DFT-r2SCAN predicts that Y3GaS6 [No. 146] has a shear modulus of 24 GPa and a Young's modulus of 66 GPa.
Experimentally, Dy2Sn2O7 (Fd-3m) has a formation enthalpy of -3072 kJ/mol (drop solution calorimetry with the oxides' enthalpies). DFT-HSE06 gives Dy2Sn2O7 [No. 227] a formation energy of -2.7 eV/atom.